| formula | space group | case | functional | remark | result | measured |
|---|---|---|---|---|---|---|
| Ba2LaRuO6 | R-3 | - | DFT (PBEsol) | not the ground state | lattice parameter a 6.049 Å; c lattice constant 14.50 Å; mass density 6.620 g/cm3; mean NN distance 2.147 Å | - |
| ordered NbMoS0.5Se3.5 | P3m1, trigonal | +0.8% uniaxial strain along [1-100] | PBE+D3(BJ) | - | lattice parameter a 3.351 Å; c lattice constant 25.00 Å; mass density 6.608 g/cm3; mean NN distance 2.537 Å; d_min(Se–first shell) 2.536 Å; first-shell Se bond distance (max.) 2.597 Å | - |
| cubic BaZrO3 | Pm-3m, cubic | -1% uniaxial strain along [111] | DFT (PBEsol) | - | lattice parameter a 4.176 Å; mass density 6.304 g/cm3; mean NN distance 2.259 Å; d_min(Ba–first shell) 2.941 Å; first-shell Ba bond distance (max.) 2.966 Å; average lateral strain 0.276 % | unstrained BaZrO3 (Pm-3m): density 6.26 g/cm³ (pycnometry); unstrained BaZrO3 (cubic perovskite, Pm-3m): a = 4.192 Å |
| ordered Ge0.5Si1.5C3 | Cm, monoclinic | +1% biaxial strain in the (001) plane | DFT (PBE) | - | lattice parameter a 17.07 Å; lattice parameter b 2.849 Å; c lattice constant 4.252 Å; mass density 3.795 g/cm3; mean NN distance 1.728 Å; d_min(Ge–first shell) 2.239 Å | - |
| La2MnHfO6 | P4/mmm | at 1.5 GPa | DFT (PBEsol) | - | lattice parameter a 3.988 Å; c lattice constant 7.868 Å; mass density 8.058 g/cm3; mean NN distance 2.093 Å; d_min(Hf–first shell) 1.994 Å; first-shell Hf bond distance (max.) 2.034 Å | - |
| AgGaTe2 | Ama2, orthorhombic | - | DFT (PBEsol) | - | lattice parameter a 8.850 Å; lattice parameter b 8.816 Å; c lattice constant 12.32 Å; mass density 5.982 g/cm3; mean NN distance 2.641 Å | AgGaTe2 (chalcopyrite, I-42d): density 6.08 g/cm³ (298 K) |
| HfNb2CN2 | P3m1, trigonal | -1% biaxial strain in the (11-20) plane | r2SCAN meta-GGA | - | lattice parameter a 3.150 Å; c lattice constant 7.666 Å; mass density 10.11 g/cm3; mean NN distance 2.203 Å; d_min(N–first shell) 2.175 Å; first-shell N bond distance (max.) 2.257 Å | - |
| MnFeCo6 | P4/mmm | -1.6% biaxial strain in the (110) plane | DFT (PBEsol) | doubtful | lattice parameter a 3.448 Å; c lattice constant 6.836 Å; mass density 9.491 g/cm3; mean NN distance 2.408 Å; d_min(Co–first shell) 2.408 Å; first-shell Co bond distance (max.) 2.468 Å | - |
| Cd3SeTe2 | C222, orthorhombic | -3% biaxial strain in the (100) plane | r2SCAN meta-GGA | - | lattice parameter a 4.686 Å; lattice parameter b 7.384 Å; c lattice constant 9.958 Å; mass density 6.471 g/cm3; mean NN distance 2.752 Å; d_min(Se–first shell) 2.693 Å | - |
| CsMnZn3F9 | P-6c2 | - | PBE+U | - | lattice parameter a 7.555 Å; c lattice constant 11.43 Å | - |
| Au3Zn | Pm-3m, cubic | - | DFT (PBEsol) | - | lattice parameter a 4.021 Å; mass density 16.76 g/cm3; mean NN distance 2.843 Å | - |
| HgB2TiO6 | R-3 | +1.5% biaxial strain in the (0001) plane | DFT (PBEsol) | - | lattice parameter a 4.916 Å; c lattice constant 15.04 Å; mass density 5.791 g/cm3; mean NN distance 1.545 Å; d_min(B–first shell) 1.384 Å; first-shell B bond distance (max.) 1.384 Å | - |
| LiVC2O6 | R32, rhombohedral | - | DFT (PBE) | - | lattice parameter a 4.645 Å; c lattice constant 16.17 Å; mass density 2.933 g/cm3; mean NN distance 1.470 Å | - |
| KNiFeF6 | C2/c, monoclinic | - | PBE+U | - | lattice parameter a 10.37 Å; lattice parameter b 10.42 Å; c lattice constant 7.234 Å; cell angle beta (conventional cell) 134.1 ° | - |
| Ca3Ga8 | Immm, orthorhombic | - | r2SCAN meta-GGA | - | lattice parameter a 4.266 Å; lattice parameter b 4.295 Å; c lattice constant 25.49 Å; mass density 4.821 g/cm3; mean NN distance 2.690 Å | - |
| ordered Hf0.25Zr0.75O2 | R-3m, rhombohedral | - | DFT (PBEsol) | - | lattice parameter a 3.575 Å; c lattice constant 35.02 Å; mass density 7.456 g/cm3; mean NN distance 2.183 Å | - |
| PbHgSe2 | P3m1, trigonal | - | rVV10 | - | lattice parameter a 4.441 Å; c lattice constant 8.272 Å; mass density 6.648 g/cm3; mean NN distance 2.783 Å | - |
| ordered CdSe0.2Te0.8 | I4/mmm, tetragonal | +1% uniaxial strain along [110] | DFT (PBEsol) | - | lattice parameter a 4.209 Å; c lattice constant 29.68 Å; mass density 7.271 g/cm3; mean NN distance 2.896 Å; d_min(Cd–first shell) 2.794 Å; first-shell Cd bond distance (max.) 3.084 Å | - |
| MgTm4Co | F-43m | - | DFT (PBE) | - | lattice parameter a 13.37 Å | - |
| MoReS3Se | - | free-standing 2D crystal, +0.75% uniaxial strain along a shortest lattice vector | DFT (PBEsol) | - | lattice parameter a 3.133 Å; lattice parameter b 5.526 Å; mean NN distance 2.399 Å; separation of the outermost nuclei along the surface normal 3.299 Å; d_min(Se–first shell) 2.533 Å; first-shell Se bond distance (max.) 2.565 Å | - |
| AgNiPdSn | P3m1 | - | DFT (PBEsol) | - | lattice parameter a 3.022 Å; c lattice constant 8.293 Å; mass density 9.919 g/cm3; mean NN distance 2.610 Å | - |
| LiAlO2 | R3m, rhombohedral | at 4.5 GPa | DFT (PBE) | - | lattice parameter a 2.817 Å; c lattice constant 15.31 Å; mass density 3.122 g/cm3; mean NN distance 1.873 Å; Li-site bond distance averaged over the first neighbor shell 1.819 Å | LiAlO2 (γ, P41212) at ambient pressure: density 2.55 g/cm³ |
| wurtzite CdSe | - | - | DFT (PBEsol) | - | lattice parameter a 4.302 Å; c lattice constant 7.021 Å; mass density 5.648 g/cm3; mean NN distance 2.633 Å | a = 4.3, c = 7.002 Å (wurtzite), density 5.74 g/cm³ (300 K) |
| ordered MoS1.25Se0.75 | P3m1, trigonal | +1.2% biaxial strain in the (0001) plane | PBE+D3(BJ) | - | lattice parameter a 3.234 Å; c lattice constant 24.54 Å; mass density 5.836 g/cm3; mean NN distance 2.441 Å; d_min(Se–first shell) 2.526 Å; first-shell Se bond distance (max.) 2.527 Å | - |
| Ni2TlS2 | I4/mmm, tetragonal | - | DFT (PBE) | - | lattice parameter a 3.807 Å; c lattice constant 12.91 Å; mass density 6.848 g/cm3; mean NN distance 2.473 Å | a = 3.79, c = 12.77 Å (ThCr2Si2-type tetragonal, 300 K, powder XRD) |
| ZrPtSi | Pnma | - | DFT (PBE) | - | lattice parameter a 6.652 Å; lattice parameter b 3.924 Å; c lattice constant 7.609 Å; mass density 10.51 g/cm3; mean NN distance 2.588 Å; d_min(Zr–first shell) 2.774 Å | a = 6.597, b = 3.902, c = 7.54 Å (powder XRD, on the paper's own axes) |
| CuAlO2 | I4mm, tetragonal | at 8 GPa | r²SCAN+D3(BJ) | - | lattice parameter a 3.675 Å; c lattice constant 6.575 Å; mass density 4.581 g/cm3; mean NN distance 1.881 Å | CuAlO2 (delafossite, R-3m) at ambient pressure: density 5.06 g/cm³ |
| Li4CuAsF3 | P6/mmm, hexagonal | at 1.5 GPa | DFT (PBEsol) | - | lattice parameter a 5.088 Å; c lattice constant 4.892 Å; mass density 3.379 g/cm3; mean NN distance 1.975 Å; d_min(As–first shell) 2.446 Å; first-shell As bond distance (max.) 2.446 Å | - |
| CuFeCl4 | - | free-standing 2D crystal | DFT (PBEsol) | - | lattice parameter a 3.407 Å; lattice parameter b 6.287 Å; mean NN distance 2.374 Å; separation of the outermost nuclei along the surface normal 2.875 Å; d_min(Fe–first shell) 2.395 Å; first-shell Fe bond distance (max.) 2.430 Å | - |
| InGaZnO4 | R3m, rhombohedral | -1% uniaxial strain along [0001] | DFT (PBEsol) | - | lattice parameter a 3.328 Å; c lattice constant 25.54 Å; mass density 6.381 g/cm3; mean NN distance 1.981 Å; d_min(Ga–first shell) 1.922 Å; first-shell Ga bond distance (max.) 1.963 Å | InGaZnO4 (amorphous): density 5.9 g/cm³ (film, X-ray reflectivity) |
| BiAlS3 | R3c, rhombohedral | at 0.5 GPa | DFT (PBEsol) | - | lattice parameter a 6.608 Å; c lattice constant 16.48 Å; mass density 5.311 g/cm3; mean NN distance 2.455 Å; d_min(Al–first shell) 2.381 Å; first-shell Al bond distance (max.) 2.480 Å | - |
| YSc4GaN6 | Cmmm, orthorhombic | +1.6% biaxial strain in the (010) plane | r2SCAN meta-GGA | - | lattice parameter a 4.635 Å; lattice parameter b 13.40 Å; c lattice constant 4.631 Å; mass density 4.879 g/cm3; mean NN distance 2.204 Å; d_min(Ga–first shell) 2.185 Å | - |